Calculated properties

GGA-PBE run on SnZn₂GeO₆ (space group R3, rhombohedral) finished: frequency of the lowest Γ-point optical mode (negative values denote imaginary frequencies) = 106.8 cm^-1
GFN1-xTB (tight binding) run on Cu (space group Fm3̄m, cubic), (001) in-plane biaxial strain of +2% finished: volume per atom = 14.1 Å³ per atom [expt.: unstrained Cu (Fm-3m): volume = 11.79 Å³/atom (293 K, diffraction)]
HSE06@PBE run on InGaAlAs₃ (indium gallium aluminum arsenide) (space group Cm, monoclinic), -1% [001] uniaxial strain finished: calculated band gap = 1.33 eV
PBEsol+D3(BJ) run on intermetallic LiGa₃ (space group Pm3̄m, cubic), constrained to the LiAl₃ lattice finished: average DOS within approximately ±0.2 eV of the Fermi level = 0.316 states/eV per atom
MACE-MPA-0+D3(BJ) (machine-learned potential) run on HgSrPBr (space group Pmm2, orthorhombic) finished: frequency of the lowest Γ-point optical mode (negative values denote imaginary frequencies) = 38.67 cm^-1
PBE+D3(BJ) run on BiSbSe₃ (space group Pnma, orthorhombic) finished: volume per atom = 26.9 Å³ per atom
vdW-DF-cx run on monoclinic YLiO₂, (001) in-plane biaxial strain of +1.2% finished: calculated minimum vertical band gap = 4.112 eV
r²SCAN run on MgO (space group Fm-3m), at 6 GPa finished: direction-averaged hole mass m_h (harmonic mean) = 0.898 mₑ, melting point = 3762 K [expt.: MgO (face-centred cubic, Fm-3m) at ambient pressure: melting point = 2800 °C, or 3073 K]
GGA-PBE run on NbAlC2 (space group P4/mmm) finished: ΔE_f = -0.08 eV/atom
HSE run on Sr₂ZrTiO₆ (strontium zirconium titanium oxide) (space group P4/mcc, tetragonal) finished: calculated band gap = 4.13 eV
PET-OMat-S (machine-learned potential) run on SnGe2Si5 (space group P3m1), -0.8% biaxial strain in the (0001) plane finished: volume per atom = 22.6 Å³ per atom
SCAN run on RbNb₂O₅ (rubidium niobium oxide) (space group Cmmm, orthorhombic), (001) in-plane biaxial strain of -2.25% finished: calculated band gap = 0.00 eV
GGA-PBE run on GeSi₃C₃Sn (space group Pmm2, orthorhombic), +3% [100] uniaxial strain (remark: doubtful) finished: strain energy = 9.217 meV/atom
AM05 run on rock salt PbSe (space group Fm3̄m, cubic) finished: volume per atom = 28.7 Å³ per atom [expt.: volume = 28.67 Å³/atom (298 K, diffraction)]
SevenNet-0 (machine-learned potential) run on Li2SbNbO6 (space group R3) finished: volume per atom = 10.9 Å³ per atom
PET-OMAD-S+D3(BJ) (machine-learned potential) run on CaBe2As2 (space group P-3m1), +1% uniaxial strain along [0001] finished: strain energy = 0.660 meV/atom, uniaxial stress (tension positive) = 1.329 GPa
r²SCAN+rVV10 run on InGaZnO4 (space group R3m), -0.8% biaxial strain in the (0001) plane finished: strain energy = 1.379 meV/atom, mean biaxial stress (tension positive) = -2.447 GPa
rVV10 run on 1T-HfSe₂ (space group P3̄m1, trigonal) finished: single-crystal elastic constant C33 = 43.44 GPa, single-crystal elastic constant C44 = 11.22 GPa
rVV10 run on GeBiSb3Te7 (space group P3m1) (remark: doubtful: the gap is so narrow that the bands may be inverted) finished: CBM effective mass = 0.10 mₑ
r²SCAN+rVV10 run on Hf₅S₆Se₂Te₂ (space group Cm, monoclinic) (remark: doubtful) finished: average DOS within approximately ±0.4 eV of the Fermi level = 0.089 states/eV per atom
revPBE run on NbCu₃S₂O₂ (space group Cmm2, orthorhombic) finished: calculated minimum vertical band gap = 1.674 eV
r²SCAN run on SnCsI₂Br (space group Imma, orthorhombic), ordered, space group C2/m (remark: doubtful: it includes the strain energy of another functional's geometry) finished: ΔE_f = -1.28 eV/atom
GGA-PBE run on LaAlSi (lanthanum aluminum silicide) (space group I4₁md, tetragonal), (001) in-plane biaxial strain of +1% finished: a-axis length = 4.367 Å, lattice parameter c = 14.60 Å, crystallographic density D_x = 4.626 g/cm^3, mean distance to the closest neighbouring atom = 2.717 Å, minimum first-shell coordination distance d_min of Al = 2.448 Å, longest Al–neighbour distance in the first coordination sphere = 2.493 Å [expt.: unstrained LaAlSi (body-centered tetragonal, LaPtGe-type, I41md): a = 4.308, c = 14.662 Å (powder x-ray diffraction)]
r²SCAN+SOC run on GeSi₅C₆ (space group P3m1, trigonal) finished: CBM effective mass = 0.45 mₑ